Compound; Space group; Case; Theory; Remark; Result; experiment
orthorhombic In5Al2P5As2; Imm2; -; SevenNet-0+D3(BJ) (machine-learned potential); -; elastic Debye temperature θD 276.0 K; -
trigonal FeCo9Ni2; P3m1; -; HSE03; -; magnetic moment 1.88 Bohr magnetons per atom; -
SrPdSb3; I4mm; -; DFT-PBEsol; -; "density of electronic states g(E) within roughly 0.2 eV on either side of the Fermi level 0.406 states/eV per atom; modulus of rigidity (Hill average) 12.83 GPa; Young's modulus (Voigt–Reuss–Hill average) 36.13 GPa; elastic stiffness c11 87.64 GPa; elastic stiffness c12 66.06 GPa; elastic stiffness c13 49.07 GPa"; -
tetragonal PoCl2; P4/mmm; initialized in the P4/mmm phase; DFT-HSE06; -; computed VBM–CBM gap 0.00 eV; -
Al7P2As3Sb2; Cm; on the lattice of Ga7P2As3Sb2; vdW-DF2; -; computed minimum direct energy gap 0.929 eV; -
CoCuSn6; R-3; -; DFT-PBEsol; -; formation energy per atom 0.02 eV atom⁻¹; -
orthorhombic SnBrCl; Cmmm; -; rev-vdW-DF2; without LO-TO splitting; top zone-centre optical mode 207 cm-1; -
Ni5PdSi3; Amm2; -; OFR2; doubtful: it includes the strain energy of another functional's geometry; formation energy per atom -0.51 eV atom⁻¹; -
Bi2Se2Te; R3m; +2% biaxial strain in the (0001) plane; r2SCAN+D3(BJ); -; volume 31.4 A^3/atom; unstrained Bi2Se2Te (R-3m): volume = 29.43 Å³/atom (diffraction)
rhombohedral Mg4ZnS5; R3m; under uniaxial strain of +1.5% in the [11-20] direction, other dimensions fixed; DFT-HSE06; -; "computed minimum direct energy gap 3.801 eV; strain energy 1.420 meV per atom; uniaxial stress (tension positive) 1.470 GPa"; -
cubic NiNb; Pm-3m; -; HISS; -; computed VBM–CBM gap 0.00 eV; -
cubic LaPd2Sb; Fm-3m; -; DFT-PBEsol; -; lowest Γ-point phonon frequency excluding acoustic modes (imaginary reported as negative) 44.85 cm-1; -
tetragonal W2B; I4/mcm; P = 3 GPa; DFT-HSE06; -; density of electronic states g(E) within roughly 0.2 eV on either side of the Fermi level 0.423 states/eV per atom; -
tetragonal PtTi4Al5; P4/m; -1.2% uniaxial strain parallel to [001]; DFT-r2SCAN; -; volume 15.7 A^3/atom; -
orthorhombic Ta5Nb4; Fmmm; -; DFT-PBEsol; -; B0 196 GPa; -
rhombohedral CaY2ZrO6; R3; -; DFT-HSE06; -; "a 5.696 Å; c-axis length 14.97 Å; density 4.796 g/cm3; average nearest-neighbor distance ⟨dNN⟩ 2.154 Å; distance from calcium to the closest atom in its first coordination shell 2.292 Å; maximum first-shell bond length around calcium 2.478 Å"; -